Calculated properties

ordered Ag2Si0.5Ge0.5S3 (P1, triclinic) was studied in PET-OMat-S (machine-learned potential), where its frequency of the lowest Γ-point optical mode (negative values denote imaginary frequencies) equals 22.88 1/cm.
Within LDA, AgS2O5 (C2/c) (remark: doubtful: it includes the strain energy of another functional's geometry) is found to have a heat of formation of -1.1 eV atom⁻¹.
Ca3Au2AgAl3 (P-62m, hexagonal) was studied in GGA-PBEsol, where its heat of formation equals -0.5 eV atom⁻¹.
CoPd2PtTe6 (R-3, rhombohedral) (external pressure of 1 GPa) was studied in HSE12s, where its density of states N(E) averaged over approximately EF ± 0.2 eV equals 0.334 states/eV per atom.
Pd2NiSiGe2 (P-4m2, tetragonal) was studied in r²SCAN, where its calculated bandgap energy equals 0.0 eV.
Within HSE06, Fe14AlGe (Cmmm) is found to have a calculated bandgap energy of 0.0 eV.
When unstrained CdS (F-43m) is measured, the volume is 24.81 Å³/atom (diffraction). rock-salt cadmium sulfide (Fm-3m, cubic) (-3% equibiaxial strain in (110)) was studied in SevenNet-l3i5+D3(BJ) (machine-learned potential), where its cell volume per atom equals 19 Å3/atom.
PbH4 (C2/c, monoclinic) was studied in rev-vdW-DF2, where its ρ equals 4.452 g/cc, its nearest-neighbor distance averaged over all atoms equals 1.776 Å, its unit-cell edge length a equals 8.980 Å, its unit-cell edge length b equals 4.544 Å, its lattice constant c equals 8.846 Å and its cell angle beta (conventional cell) equals 119.2 degrees.
Cd3SnSeTe3 (R3m, rhombohedral) was studied in GGA-PBEsol, where its density of states N(E) averaged over approximately EF ± 0.2 eV equals 0.196 states/eV per atom.
Pd2Pt6Si (Immm, orthorhombic) (uniaxially strained by -0.5% along [010]) was studied in r²SCAN, where its maximum distance from Si to its first-shell neighbors equals 2.737 Å and its average strain perpendicular to the loading direction equals 0.190 %.
ZnTiH6 (R-3m, rhombohedral) was studied in RPA@r2SCAN, where its heat of formation equals 0.4 eV atom⁻¹.
Within SOGGA, CsMoTeO6 (P312, trigonal) is found to have a heat of formation of -1.6 eV atom⁻¹.